Computed values

PBEsol run on Mn₃SnC (Pm-3m, No. 221), +1.2% biaxial strain parallel to (111) finished: D(E) averaged from about 0.2 eV below to about 0.2 eV above E_F = 0.777 states/eV per atom, spin polarisation near the Fermi level = -38.24 %, largest on-site spin moment = 1.081 μ_B, strain energy E_s = 4.090 meV atom⁻¹, direction-averaged in-plane stress σ_ip (positive for tension) = 4.739 GPa [expt.: unstrained Mn3SnC (cubic antiperovskite, Pm-3m): ordered moment = 2.4 μB (powder, for Mn, neutron diffraction)]
PBE+U run on MnO (I-4m2, No. 119) finished: net magnetization = 0.00 Bohr magnetons per atom